Calculations on Hg2SnSiAs4 (I-42m) with PBEsol yield a bulk modulus K of 60 GPa.

Calculations on CsRbK2I4 (P2/m) with PBEsol yield a bulk modulus K of 11 GPa.

Calculations on cubic ZrRuPdGa (F-43m) (at the lattice parameters of ZrRuCoGa) with HSE06 yield a calculated energy gap of 0.0 eV.

With HSE06, we obtain for hexagonal Lu2Mg (P63/mmc) a stiffness matrix element C33 of 99.19 GPa, a stiffness matrix element C44 of 28.33 GPa, a Hill-averaged Poisson ratio of 0.214, a polycrystalline longitudinal elastic wave velocity v_l of 3.369 km/s, a v_t (polycrystal) of 2.032 km/s and a Debye temperature Θ_D from the average sound velocity of 219.8 K.

Calculations on monoclinic Al2SSe2 (Cm) with DD-RSH-CAM yield a calculated minimum direct band gap of 2.795 eV.

With r2SCAN, we obtain for cubic Ru4Cu3NiP4 (P-43m) (at the lattice parameters of Ru4NiPd3P4) a lowest optical-branch frequency at the BZ center (negative for an imaginary mode) of 89.26 1/cm.

In the lab, unstrained BaRuO3 (R-3m) shows a volume of 13.78 Å³/atom (diffraction). Calculations on 9R-BaRuO3 (R-3m) (-1.2% uniaxial strain along [11-20]) with HSE06 yield a volume per atom of 13 Å³/atom.

Calculations on trigonal KCu3S2 (P-3m1) with PET-OMAD-S (machine-learned potential) (remark: without LO-TO splitting) yield a highest phonon wavenumber at q = 0 (without LO–TO splitting) of 433 1/cm.

Calculations on tetragonal Sr4SbTe2Cl (I4/mmm) (under biaxial strain of +2.4% in the (100) plane, other dimensions fixed) with PBEsol (remark: without LO-TO splitting) yield a highest phonon wavenumber at q = 0 (without LO–TO splitting) of 141 1/cm.

Calculations on trigonal ordered CdSe0.5Te0.5 (P3m1) with r2SCAN yield a lowest optical-branch frequency at the BZ center (negative for an imaginary mode) of 24.18 1/cm.

Calculations on tetragonal ScZnIn2 (P4/mmm) with PET-OMAD-S (machine-learned potential) yield a volume per atom of 20 Å³/atom.

Calculations on orthorhombic LaOsSi3 (Fmm2) with PET-OMAD-S (machine-learned potential) yield a volume per atom of 18 Å³/atom.

Calculations on Eu2PdCuP2 (P-6m2) with PBEsol yield a v_t (polycrystal) of 2.535 km/s and a Debye temperature Θ_D from the average sound velocity of 313.7 K.

With HSE06, we obtain for tetragonal Sc2ZrCo3 (P4/mmm) a volume per atom of 17 Å³/atom.

Calculations on LiCuHfBr6 (R3) (+0.75% shear strain between [1-100] and [0001]) with r2SCAN+D3(BJ) yield an energy relative to the unstrained structure of 0.026 meV/atom and a shear stress of 0.041 GPa.

Calculations on orthorhombic ZrCoZn (Cmcm) with r2SCAN yield a volume per atom of 15 Å³/atom.

Calculations on orthorhombic SrLuAgSe3 (Cmcm) with r2SCAN+D3(BJ) yield a formation energy of -1.7 eV atom⁻¹.

Calculations on orthorhombic Ir2Co5NiGe4 (Fmm2) with HSE06 (remark: doubtful: the cell isn't fully relaxed) yield a calculated energy gap of 0.0 eV.

With PBEsol, we obtain for L1₂-ordered Pd3Ag ((001) in-plane biaxial strain of -2.25%) a calculated energy gap of 0.0 eV.

With PET-OMAD-S (machine-learned potential), we obtain for tetragonal ScPd6Sb (P4/mmm) (remark: without LO-TO splitting) a highest phonon wavenumber at q = 0 (without LO–TO splitting) of 212 1/cm.

With HSE06, we obtain for orthorhombic Hf2CrN (Immm) (remark: doubtful: it relaxed to a cell whose proportions differ from the given one's by over 8%; without LO-TO splitting) a highest phonon wavenumber at q = 0 (without LO–TO splitting) of 704 1/cm.

Calculations on tetragonal Hf5Zn (P4/mmm) with r2SCAN+SOC yield a volume per atom of 21 Å³/atom.

With PBEsol, we obtain for hexagonal Zr4AsC2S (P-6m2) a bulk modulus K of 177 GPa.

Calculations on tetragonal LaIr2SiAs (I4mm) with BLYP yield a volume per atom of 20 Å³/atom.